Ag24OS7Br8 (P-1), (010) surface by r²SCAN → specific surface energy 0.13 J m-2
In2Ga7AlAs10 (P1), interstitial hydrogen atom (H_{i}) by the study of a defect (r2SCAN+rVV10, against HSE06's band edges) → defect formation enthalpy at mid-gap EF under the growth conditions most favourable to the defect 1.96 eV
Ni3V2O8 (Pmna) by r2SCAN+U → calculated lowest direct bandgap 2.83 eV [measured: Ni3V2O8 (Kagome staircase, commensurate antiferromagnetic state, Cmce): band gap 2.35 eV (single crystal, 1.6 K, optical absorption)]
TlBa2Ga3Te2Se6(011) surface (P2/m) by r²SCAN (remark: perhaps lowered by a distortion) → specific surface energy 0.26 J m-2